Computed values

With rev-vdW-DF2, we obtain for LaFe4Sb12 [Im-3] a c33 of 197 GPa, a c44 of 46.9 GPa and a c66 of 46.9 GPa.
With vdW-DF2, we obtain for chalcopyrite MnGeAs2 a length of lattice vector a of 5.975 Å and a c-axis lattice parameter of 11.613 Å.
When InCl3 (C2/m) is measured, the formation enthalpy is -128.4 kcal/mol (298 K). With rev-vdW-DF2, we obtain for InCl3 [C2/m] a formation energy of -1.26 eV atom⁻¹.
In the lab, NdVO4 (I41/amd) shows a = 7.331, c = 6.436 Å (zircon, powder XRD Rietveld). With r²SCAN+D4, we obtain for NdVO4 [I41/amd] a length of lattice vector a of 7.342 Å and a c-axis lattice parameter of 6.429 Å.
In experiments on ZnF2 (P42/mnm), a = 4.715, c = 3.131 Å. Calculations on rutile ZnF2 [P42/mnm] with r²SCAN-L yield a length of lattice vector a of 4.724 Å and a c-axis lattice parameter of 3.146 Å.
Experimentally, CsErZnTe3 (Cmcm) has a = 4.36, b = 16.706, c = 11.534 Å (153 K, diffraction, on the paper's own axes). Calculations on CsErZnTe3 [Cmcm] with revPBE yield a length of lattice vector a of 4.475 Å, a cell length b of 17.818 Å and a c-axis lattice parameter of 11.816 Å.
In the lab, Ba4Ge3S9Cl2 (P63) shows a band gap of 2.91 eV (hexagonal). Calculations on Ba4Ge3S9Cl2 [P63] with optB88-vdW yield a theoretical bandgap of 2.35 eV.
Experimentally, SbF3 (Ama2) has a = 7.26, b = 7.46, c = 4.95 Å (single crystal, single-crystal diffraction, on the paper's own axes). Calculations on SbF3 [Ama2] with PBEsol yield a length of lattice vector a of 7.030 Å, a cell length b of 7.432 Å and a c-axis lattice parameter of 4.981 Å.
Calculations on KSb5S8 [Pc] with r²SCAN-L yield a volume of 27.2 Å³ per atom.
Measurements on HgCr2Se4 (Fd-3m) find a band gap of 0.3 eV (20 K, ARPES). Calculations on HgCr2Se4 [Fd-3m] with r²SCAN0 yield a theoretical bandgap of 1.37 eV.
Calculations on Ba3V2O8 [R-3m] with BLYP (remark: the highest polar mode's) yield a TO phonon wavenumber at the Brillouin zone centre of 827 1/cm.
As measured, Dy2S3 (Pnma) has a band gap of 1.77 eV (orthorhombic). With HISS, we obtain for α-Dy2S3 (with r2SCAN cell and atomic positions) (remark: 4f levels left out) a theoretical Eg^dir of 1.90 eV.
Measurements on CaI2 (P-3m1) find a band gap of 6.0 eV. Calculations on CaI2 [P-3m1] (on the r2SCAN+rVV10 structure) with QSGW with the vertex yield a theoretical bandgap of 6.08 eV.
Calculations on NaIn(TeO3)2 [Pbca] (with r2SCAN cell and atomic positions) with HSE06 yield a theoretical bandgap of 4.34 eV.
Experiment gives NdIr2 (Fd-3m) a formation enthalpy of -202.8 kJ/mol (powder, direct synthesis calorimetry). With r²SCAN-L, we obtain for C15 NdIr2 a formation energy of -0.77 eV atom⁻¹.
Experimentally, BeO (P63mc) has a band gap of 10.2 eV (bromellite). With rev-vdW-DF2, we obtain for bromellite (BeO) a theoretical bandgap of 7.61 eV.